DFT results

trigonal Nb3Si5C8 in P3m1, at 3 GPa / HSE06 hybrid DFT / computed band gap E_g 0.00 eV
tetragonal NaBaCdP in P4/nmm / PET-OMat-S (machine-learned potential) / lowest Γ-point phonon frequency excluding acoustic modes (imaginary reported as negative) 25.18 cm-1
Rb2LiAlH6 in Fm-3m / RPA@r2SCAN (remark: doubtful: it includes the strain energy of another functional's geometry) / ΔH_f -0.35 eV per atom
delafossite ScCuO2 in R-3m, +1.5% biaxial strain in the (11-20) plane / DFT (PBEsol) / effective mass of electrons 0.68 m_e
C2H6Zn in P21/c / r2SCAN meta-GGA / computed E_g (direct) 4.899 eV
TiFeGe in P63/mmc / DFT (PBEsol) / computed band gap E_g 0.00 eV
Pd6AlSb in Amm2 / r2SCAN+SOC (remark: doubtful: it includes the strain energy of another functional's geometry) / ΔH_f -0.51 eV per atom
tetragonal U2Cu2In in P4/mbm / DFT (PBEsol) (remark: not the ground state) / DOS within ~0.2 eV of E_F 2.118 states/eV per atom / spin polarization near the Fermi level 60.60 % / C11 77.20 GPa / C12 163.4 GPa / C13 74.67 GPa / C33 175.0 GPa
Cu3As in Pm-3m / PET-OMat-S (machine-learned potential) (remark: doubtful: the cell is unstable against strain in DFT) / C11 153.3 GPa / C12 7.36 GPa / C44 -4.58 GPa
Ti8W in I4/mmm, on the lattice of V8W / PET-OMAD-S (machine-learned potential) / C11 -637.8 GPa / C12 1091 GPa / C13 214.1 GPa / C33 244.2 GPa / C44 23.58 GPa
C15 ZrFe2 in Fd-3m / DFT (PBEsol) / atomic volume 13.8 Å3/atom [observed: volume 14.83 Å³/atom (diffraction)]
TaSTe in F-43m / DFT (PBEsol) (remark: doubtful: the cell is unstable against strain in DFT) / C11 15.32 GPa / C12 66.60 GPa / C44 -9.98 GPa